lanarkite-type Pb2MoO5: theory against experiment

### Formation energy
| source | value | notes |
|---|---|---|
| HSEsol | -1.622 eV/atom | calculated |
| DFT (PBE) | -1.673 eV/atom | calculated |
| hybrid DFT (HSE06) | -1.615 eV/atom | calculated |
| r2SCAN+rVV10 | -1.814 eV/atom | calculated |
| DFT (PBEsol) | -1.704 eV/atom | calculated |
| DFT (r2SCAN) | -1.796 eV/atom | calculated |
| LAK | -2.01 eV/atom | calculated |
| rev-vdW-DF2 | -1.759 eV/atom | calculated |
| r2SCAN+U | -1.743 eV/atom | calculated |
| expt. | -1274 kJ/mol, or -1.651 eV/atom | formation enthalpy, 298.15 K, solution calorimetry |